{"compound": "Na2MnZr2Se6", "space_group": "C2/m", "method": "r²SCAN+rVV10", "maximum sphere-projected spin moment [μ_B]": 4.40}
{"compound": "C6H4FeN3O4S", "space_group": "P-1", "method": "r²SCAN+rVV10", "maximum sphere-projected spin moment [μ_B]": 1.26}
{"compound": "Ba2Co5P4", "space_group": "C2/m", "method": "r2SCAN meta-GGA", "maximum sphere-projected spin moment [μ_B]": 0.81}
{"compound": "HfCo3Al2", "space_group": "P4/mmm", "method": "r2SCAN meta-GGA", "maximum sphere-projected spin moment [μ_B]": 1.06}
{"compound": "WFe4Pt5", "space_group": "P4/mmm", "method": "r2SCAN meta-GGA", "maximum sphere-projected spin moment [μ_B]": 3.29}
{"compound": "LuCoC", "space_group": "P42/mmc", "method": "r2SCAN meta-GGA", "maximum sphere-projected spin moment [μ_B]": 1.31, "altermagnetic stabilisation energy, min E_other − min E_AM [meV per magnetic atom]": -136}
{"compound": "Sr2Co2O5", "space_group": "P4/mmm", "method": "r²SCAN+U", "maximum sphere-projected spin moment [μ_B]": 2.82, "experiment": "SrCoO2.5 (Ima2): ordered moment 3.12 μB (for Co, give or take 0.13, the larger of two, on the octahedral site, at 10 K, by neutron diffraction, on a powder)"}
{"compound": "MnInF3", "space_group": "Ama2", "method": "r²SCAN+U", "maximum sphere-projected spin moment [μ_B]": 4.09, "altermagnetic stabilisation energy, min E_other − min E_AM [meV per magnetic atom]": -7.5}
{"compound": "CsGdTe4", "space_group": "P4/nbm", "method": "r²SCAN+rVV10", "maximum sphere-projected spin moment [μ_B]": 7.07}
{"compound": "YMnGe", "space_group": "P4/nmm", "method": "r2SCAN meta-GGA", "maximum sphere-projected spin moment [μ_B]": 3.78}
{"compound": "CuCrRuO6", "space_group": "Cc", "method": "r²SCAN+U", "maximum sphere-projected spin moment [μ_B]": 1.60, "mean spin-splitting energy over the uppermost 1 eV of the occupied bands [eV]": 0.025, "average spin splitting within 1 eV above the conduction band minimum [eV]": 0.058, "altermagnetic stabilisation energy, min E_other − min E_AM [meV per magnetic atom]": 0.2}
{"compound": "CuCoV4O12", "space_group": "P1", "method": "r²SCAN+U", "maximum sphere-projected spin moment [μ_B]": 2.56}